We ran PBEsol on TaLu6O12 (R-3) (-1% biaxial strain in the (0001) plane) and found that its atomic volume is 12.5 Å³/atom.
When Ru2CeAs2 (I4/mmm) (+1% biaxial strain in the (001) plane) is calculated with PET-OMat-S (machine-learned potential), the atomic volume is 18.5 Å³/atom.
When unstrained PuSb (Fm-3m) is measured, the volume is 30.15 Å³/atom (diffraction). We ran SevenNet-0 (machine-learned potential) on B1 plutonium monoantimonide (+1.5% biaxial strain in the (001) plane) and found that its atomic volume is 31.5 Å³/atom.
When YNi4Si6 (I-42m) is calculated with r²SCAN, the atomic volume is 14.0 Å³/atom.